Simulation summary

HSE06 predicts that NbZrCN in Pmm2 has a ΔH_f of -1.15 eV per atom.
LDA predicts that intermetallic Ti2CoPb in F-43m has a lowest ω_opt(Γ) (< 0 if imaginary) of 153.9 cm-1.
HSE06 gives magnesium zinc tungsten arsenide (MgZn2WAs4) in I-42m a density of electronic states g(E) within roughly 0.2 eV on either side of the Fermi level of 0.030 states/eV per atom.
Experiment gives unstrained TiPd3 (Pm-3m) a volume of 13.94 Å³/atom (diffraction). LAK gives L12 TiPd3 in Pm-3m (+1.5% uniaxial strain along [111]) an average volume per atom of 15.8 Å³ per atom.
evGW0@r²SCAN predicts that LaGeN2F in Cmcm has a calculated band gap of 3.01 eV.
rVV10 gives Ge3S4Te2 in P3m1 (fixed Sn3S4Te2 cell) a density of electronic states g(E) within roughly 0.2 eV on either side of the Fermi level of 0.826 states/eV per atom.
PET-OMat-S (machine-learned potential) predicts that calcium tin telluride (Ca2SnTe3) in P-3m1 has a K_0 of 37 GPa.
MACE-MPA-0 (machine-learned potential) gives BaCa in Cmmm (on the lattice of BaSr) (remark: without LO-TO splitting) a highest optical phonon frequency at Γ of 96 cm-1.
r²SCAN gives gold aluminum silicide (AuAl4Si) in P4/mmm a lowest ω_opt(Γ) (< 0 if imaginary) of 130.8 cm-1.
SCAN predicts that Ba4H4At3I in I4mm has an average volume per atom of 30.2 Å³ per atom.
TASK predicts that AlPS4 in I-4 has a calculated band gap of 3.42 eV.
r²SCAN+SOC predicts that SnCd3SeTe3 in R3m (remark: doubtful: it includes the strain energy of another functional's geometry) has a ΔH_f of -0.46 eV per atom.
HSE06 predicts that ordered Cd0.2Zn0.8Te in R3m has a calculated smallest direct gap of 1.826 eV.
PBEsol predicts that calcium iridium boride (Ca2IrB) in R3m has a K_0 of 56 GPa.
PET-MAD-S 1.6 (machine-learned potential) gives sodium mercury tin chloride (Na2HgSnCl6) in R3 (remark: without LO-TO splitting) a highest optical phonon frequency at Γ of 233 cm-1.
ωB97X gives Hg3BeSeTe3 in Pmm2 a calculated band gap of 4.49 eV.